| Crystal | Symmetry | Case | Theory | Result | experiment |
|---|---|---|---|---|---|
| orthorhombic NaHg | Cmmm | wavelength: 800, thickness: 10 | PBEsol | polarization contrast in reflectance at 800 nm 8 points | - |
| monoclinic Cs2Mo2O7 | P2_1/c | - | r²SCAN+rVV10 | atomic volume 16.7 A^3/atom | volume = 19.39 Å³/atom (293 K, diffraction) |
| rhombohedral LaNiH6 | R-3m | - | r2SCAN | density ρ 4.72 g/cm³; E_hull (compound itself excluded from the hull) 123 meV atom⁻¹; E_coh per atom 3.13 eV per atom; DOS at EF 0.22 per eV per atom | - |
| hexagonal Na2SrPb | P6_3/mmc | - | r2SCAN | density ρ 3.97 g/cm³; E_hull (compound itself excluded from the hull) 63 meV atom⁻¹; E_coh per atom 2.04 eV per atom; DOS at EF 0.02 per eV per atom | - |
| ScInSi2Se6 | R3 | - | G0W0@r²SCAN (with r²SCAN's spin-orbit coupling added) | computed G0W0+SOC direct band gap 2.71 eV; computed ΔEg (direct minus fundamental, SOC-corrected G0W0) 0.24 eV | - |
| orthorhombic SrZnO2 | Pnma | - | r2SCAN | density ρ 5.59 g/cm³; E_hull (compound itself excluded from the hull) -13 meV atom⁻¹; E_coh per atom 4.56 eV per atom | - |
| tetragonal NaLiS | P4/nmm | - | HSE06+D3 | magnetization M 0.00 μ_B/atom | - |
| orthorhombic K2HfO3 | Cmcm | - | r2SCAN | atomic volume 17.7 A^3/atom | - |
| monoclinic NaGeNbO5 | Cc | - | G0W0@r²SCAN (with r²SCAN's spin-orbit coupling added) | computed G0W0+SOC direct band gap 5.46 eV; computed ΔEg (direct minus fundamental, SOC-corrected G0W0) 0.00 eV | - |
| hexagonal SrSn5 | P6/mmm | - | r2SCAN | density ρ 6.56 g/cm³; E_hull (compound itself excluded from the hull) 98 meV atom⁻¹; E_coh per atom 3.22 eV per atom; DOS at EF 0.46 per eV per atom | - |
| tetragonal Cs2CdO2 | I4/mmm | - | HSE06 | computed smallest direct band-gap energy Eg,dir 3.11 eV | - |
| monoclinic CsGaS3 | P2_1/c | temperature: 300 | Boltzmann equation in PET-MAD, on a structure that the potential relaxed and DFT didn't | ratio of coherences' conductivity κC to total lattice thermal conductivity at 300 K (Boltzmann equation, machine-learned force field) 27 %; fraction of the scattering of heat-carrying phonons arising from four-phonon (4ph) processes at 300 K in a Boltzmann transport calculation with a machine learning interatomic potential (MLIP) 17 %; cutoff MFP giving half of the total lattice thermal conductivity at 300 K by the BTE with a machine-learned force field 4.6 nm | - |
| rhombohedral Zn3Ge2Te5 | R3m | - | r²SCAN+rVV10 | density ρ 5.84 g/cm³; E_hull (compound itself excluded from the hull) 36 meV atom⁻¹; E_coh per atom 2.88 eV per atom | - |
| rhombohedral KTiO2 | R-3m | - | r²SCAN+rVV10 | width of the photon-energy interval showing hyperbolic behaviour 0.45 eV; C*ab 14; CIE 1976 lightness (L*) 30; CIELAB a* 4; color coordinate b* -13; solar absorptivity of a planar surface 68 % | - |
| tetragonal Hg2TeS | I-42d | - | r²SCAN+rVV10 | formation energy -0.17 eV per atom | - |
| orthorhombic LiIn2SbO6 | Pmn2_1 | - | r2SCAN | density ρ 6.17 g/cm³ | - |
| trigonal Mg3Cd3O2 | P-3m1 | - | r2SCAN | magnetization M 0.00 μ_B/atom | - |
| tetragonal SrRhSi | P4/nmm | - | r2SCAN | lowest principal value of ρe-ph at 300 K from the r2SCAN functional 16.57 μΩ-cm; resistivity ratio of the least conductive to the most conductive direction at the r2SCAN level 1.36; electrical resistivity due to phonon scattering at 77 K, calculated with Ziman's formula and the r2SCAN functional 3.12 μΩ-cm; phonon-limited temperature coefficient of resistivity α (r2SCAN, 300 K) 0.37 % per K; electron transport lifetime τtr at 300 K (Drude model, r2SCAN) 20.1 fs; r2SCAN plasma frequency 3.48 eV | - |
| rhombohedral CsN3S3 | R3m | - | r2SCAN | atomic volume 25.5 A^3/atom | - |
| Cs5Au2Cl3 | P2/m | - | HSE06 | computed smallest direct band-gap energy Eg,dir 2.82 eV | - |
| BeGa2Se4 | I-42m | - | r2SCAN | magnetization M 0.00 μ_B/atom | - |
| hexagonal Ga3O3(BO3) | P6_3/m | - | r2SCAN | atomic volume 10.1 A^3/atom | - |
| rhombohedral HfSnO3 | R-3 | - | r2SCAN | electron effective mass m* 0.90 m₀ | - |
| CeTh2O6 | I4/mmm | - | r²SCAN+rVV10 | atomic volume 14.1 A^3/atom | - |
| monoclinic GeNbS4 | Pm | - | r²SCAN, for the best-conducting or the mean polarisation | threshold energy for interband transitions to give ε″ = 1 (most conductive or averaged polarisation) 0.58 eV | - |
| monoclinic CuZnSn3P5 | P2_1 | - | r²SCAN+rVV10 | atomic volume 22.4 A^3/atom | - |
| MgCoGe | P4/nmm | - | r²SCAN+rVV10 | density ρ 5.74 g/cm³; E_hull (compound itself excluded from the hull) 2 meV atom⁻¹; E_coh per atom 3.84 eV per atom; DOS at EF 0.41 per eV per atom | - |
| monoclinic RbBaScBr6 | P2_1 | - | r²SCAN+rVV10 | density ρ 4.18 g/cm³; E_hull (compound itself excluded from the hull) -4 meV atom⁻¹; E_coh per atom 3.99 eV per atom | - |
| triclinic Sr8Bi4Ta3SbO24 | P-1 | - | HSE06 | formation energy -2.45 eV per atom | - |
| cubic ZrSe2 | Fd-3m | ISPIN = 1 | r2SCAN | atomic volume 26.7 A^3/atom | - |
| rhombohedral PtGeS | R3m | - | r2SCAN | atomic volume 19.2 A^3/atom | - |
| tetragonal CsNa2NbS4 | I-42m | - | r²SCAN+rVV10 | formation energy -1.36 eV per atom | - |